Computed values

aluminum antimonide (AlSb) [P4/mmm, no. 123] by DFT (PBE) → atomic volume 22.6 Å³/atom [observed: AlSb (F-43m): volume 28.86 Å³/atom (diffraction)]
ordered Hf0.4Zr0.6N [R-3m, no. 166], (0001) biaxial strain, ε = +3% by PET-MAD-S 1.6 (machine-learned potential) → atomic volume 12.4 Å³/atom
ordered Ta0.2Nb0.8C [P-6m2, no. 187], using the TaNb4N5 cell parameters by DFT (PBE) → calculated bandgap energy 0.00 eV
Ti3Co3Ge2Si [P-6], at 8 GPa by DFT (PBE) → electronic density of states near the Fermi level (within about 0.2 eV) 0.720 states/eV per atom